DFT results

When a neutral Cu vacancy defect in AlCuTi$_{2}$ (space group Cmmm) (supercell size: 32 atoms, reference: pure elements) is calculated with PET-OMat-S (machine-learned potential), the defect formation enthalpy ΔH$_{f}$ is 1.71 eV. We ran PET-OMat-S (machine-learned potential) on AlAsGaN (space group Pm) and found that its heat of formation is -0.47 eV per atom. We ran PBEsol on a neutral As vacancy defect (site 1 of 2) in Al$_{3}$As$_{2}$Sb (space group P3m1) (cell size N$_{atoms}$ = 24) and found that its computed highest occupied to lowest unoccupied eigenvalue gap is 0.000 eV. When a sheet of Ga4SeS3 (space group Cm) (1 layer) is calculated with r2SCAN+rVV10 (remark: doubtful: it includes the strain energy of another functional's geometry), the heat of formation is -0.73 eV per atom. We ran revPBE on Be$_{4}$S$_{3}$SeTe$_{6}$Zn$_{6}$ (space group Pm) (remark: doubtful: it includes the strain energy of another functional's geometry) and found that its energy of mixing ΔE$_{mix}$ (reference states: Be$_{2}$Zn$_{3}$Se$_{2}$Te$_{3}$ and Be$_{2}$Zn$_{3}$S$_{2}$Te$_{3}$, both in space group Cm) is -3.835 meV per atom. We ran PBEsol on strontium hydride bromide (space group P4/nmm) and found that its computed minimum vertical band gap is 3.463 eV. We ran PBEsol on a substitutional Sn impurity at the Bi site in BiH$_{6}$Na (space group R-3) (sublattice concentration 1/4) and found that its mean density of states in a window of roughly ±0.4 eV centred on E$_{F}$ is 0.173 states/eV per atom. When a substitutional S impurity at the C site in C$_{3}$NTi$_{4}$ (space group Pm-3m) (sublattice concentration 1/12) is calculated with PBEsol (remark: doubtful), the substitutional energy is 0.13 eV. When Si$_{2}$VY (space group Pmc2$_{1}$) is calculated with PBE, the computed E$_{g}$ is 0.00 eV. Measurements on CaH12O6Br2 (P321) find a = 8.164, c = 4.016 Å (diffraction). We ran PBEsol on CaH12O6Br2 (space group P321) and found that its lattice parameter a is 8.002 angstrom and its cell length c is 3.921 angstrom. We ran PBEsol on a free-standing 2D crystal of chromium(III) chloride and found that its lattice parameter a is 5.924 angstrom, its mean nearest-neighbour distance is 2.323 angstrom, its distance between the outermost atomic planes is 2.642 angstrom and its mean interatomic distance between chlorine and its 2 nearest neighbouring atoms is 2.323 angstrom. Experimentally, MoS2 (P63/mmc) has an electron affinity of 4 eV. We ran PBE+D3(BJ) on a free-standing 2D crystal of rhombohedral molybdenum disulfide (3 layers thick) (remark: doubtful) and found that its conduction band minimum below the vacuum level is 4.32 eV.